First-principles data

* Mg2Pb5S5Se2 (space group Cm, #8), Te substituting for S (site 5 of 5), 1 in 15: HSE06 calculated widest gap near the Fermi level 0.711 eV, calculated gap between filled and empty levels 0.711 eV
* Y3FeAg (space group P21/m, #11): PBEsol volume 24 Å³ per atom
* (110)-oriented NbNiAl2 surface (space group P4/mmm, #123), 8.0 Å film: PET-OMat-S (machine-learned potential) surface energy 1.7 J/m²
* MgAs2 (space group Pna21, #33): PBEsol static dielectric constant 11
* (110)-oriented RhNi4 surface (space group I4/mmm, #139), 7.2 Å film: HSE06 (remark: doubtful: it includes the strain energy of another functional's geometry) surface energy 1.7 J/m²
* Tl2AlF5 (space group Cmcm), In substituting for Tl, 1 in 8: LDA (remark: doubtful: it includes the strain energy of another functional's geometry) substitution energy 0.5 eV
* Ag2GeSTe2 (space group Cmc21, #36): OFR2 (remark: doubtful: it includes the strain energy of another functional's geometry) formation energy -0.1 eV per atom
* Hf5Ge3 (space group P63/mcm), Mg substituting for Hf (15-fold site), 1 in 20: r2SCAN density of states within about 0.4 eV of the Fermi level 0.450 states/eV per atom
* pyroxene-type BiGaO3, Cd substituting for Bi, 1 in 8: r2SCAN substitution energy 1.7 eV
* TiCo2NiSi2 (space group P21/m, #11), neutral C interstitial, 24-atom cell: HSE06 density of states within about 0.4 eV of the Fermi level 0.315 states/eV per atom
* MoCu2Al6 (space group P-3m1, #164), neutral antisite Cu on the Mo sublattice, 36-atom cell, from the pure elements: PBEsol formation energy -0.9 eV
* VGeO4 (space group I41md), (110) surface, 8.9 Å film: r2SCAN electron affinity 5.9 eV
* InAlN2 (space group Pm, #6), C substituting for N (site 2 of 8), 6.25% C: r2SCAN lattice constant a 7.917 Å, lattice constant b 3.273 Å, lattice constant c 7.985 Å, mean distance from the doped site to its 4 nearest neighbours 2.095 Å, change in volume per atom 0.642 %
* CsLiMgS2 (space group C2/m), Te substituting for S (5-fold site), 1 in 12: PBEsol calculated widest gap near the Fermi level 2.608 eV, calculated gap between filled and empty levels 2.608 eV
* In2AsBi (space group I-42d), (110) surface, 6.9 Å film: PBEsol+D3 electron affinity 4.4 eV
* vacancy-ordered double perovskite Rb2SnCl6 (space group Fm-3m): HSE06 calculated band gap 4.1 eV [experiment: optical gap = 4.42 eV (powder, diffuse reflectance)]
* WSnS4 (space group Pmmn, #59), isolated sheet, 1 layer: r2SCAN+rVV10 density of states within about 0.2 eV of the Fermi level 0.267 states/eV per atom
* (10-10)-oriented Pb4Cd2Se5Te surface (space group P-3m1, #164), 7.4 Å film: r2SCAN surface energy 0.4 J/m²
* Ba3FeSn2O9 (space group P-3m1, #164): HSE06 largest spin moment on one atom 3.780 μB
* Sc3ZnN (space group Imma, #74), neutral N vacancy, 30-atom cell, from the pure elements: r2SCAN formation energy 5.1 eV
* KNa2AsI6 (space group R3), neutral K-on-Na antisite (site 2 of 2), 40-atom cell: DD-r2SCANH calculated widest gap near the Fermi level 4.164 eV, calculated gap between filled and empty levels 4.164 eV
* CoAl11 (space group P-3m1, #164), Ga substituting for Co, 1 in 4: r2SCAN (remark: doubtful) net spin moment of the cell 1.682 μB
* (010)-oriented FeCoPt2 surface (space group Cm, #8), 5.4 Å film: vdW-DF-cx (remark: doubtful: it includes the strain energy of another functional's geometry) surface energy 2.7 J/m²
* Mg4In3 (space group P63/m), Pb substituting for Mg (next to 9 In and 3 Mg), 1 in 16: r2SCAN lattice constant a 8.431 Å, lattice constant c 5.329 Å, mean distance from the doped site to its 12 nearest neighbours 3.309 Å, change in volume per atom 1.979 %
* ScAl5As5Se (space group P1, #1): PBEsol density of states within about 0.4 eV of the Fermi level 0.205 states/eV per atom, shear modulus (Hill average) 49.39 GPa, Young's modulus (Hill average) 124.8 GPa, energy of mixing from Sc6As5Se and Al6As5Se in the C2/m structure 44.80 meV/atom, Poisson's ratio (Hill average) 0.263, longitudinal speed of sound in a polycrystal 5.709 km/s
* VZn3Ga3 (space group R-3m, #166), neutral interstitial vanadium, 28-atom cell, from the pure elements: MACE-MPA-0 (machine-learned potential) formation energy 0.4 eV
* (11-20)-oriented GaAl2N2P surface (space group P3m1, #156), 10.0 Å film: BEEF-vdW ionization potential 4.8 eV
* Sc6ZrSe8 (space group I4/mmm, #139), neutral Se vacancy (5-fold site), 30-atom cell, from the pure elements: SCAN (remark: doubtful: it includes the strain energy of another functional's geometry) formation energy 3.8 eV
* calcium metavanadate (space group C2/m, #12), C substituting for O (site 3 of 3), 1 in 18: MVS (remark: doubtful: differences from other cells or methods may come from unequal k-meshes, smearings or other settings) largest spin moment on one atom 0.727 μB
* La2Pd4AuSb3 (space group C222, #21), Bi substituting for Sb (4-fold site), 1 in 9: MS0 density of states within about 0.4 eV of the Fermi level 0.436 states/eV per atom
* MgCd4S5 (space group I-4m2): PBEsol+D3(BJ) (remark: doubtful: it includes the strain energy of another functional's geometry) formation energy -0.8 eV per atom
* tungsten digermanide (space group I4/mmm, #139), Ag substituting for Ge, 1 in 18: PBEsol substitution energy 1.5 eV